Simulation summary

Calculations on CoIr2PdSi4 [Pm] with DFT-PBEsol yield a formation energy of -0.71 eV/atom.

With DFT (r2SCAN), we obtain for MnCo2Sn [Fm-3m] a formation energy of -0.15 eV/atom. Experiment gives MnCo2Sn (Fm-3m) a formation enthalpy of -62.5 kJ/mol (give or take 0.029, at 298 K, by direct synthesis calorimetry).

With DFT (LDA), we obtain for Zr2WSiGe [Pmc21] ((2,2) superlattice) (remark: doubtful: it includes the strain energy of another functional's geometry) a formation energy of -0.73 eV/atom.

Calculations on W4Co [I4/m] with EAM (force field) yield a volume of 15.3 Å³/atom.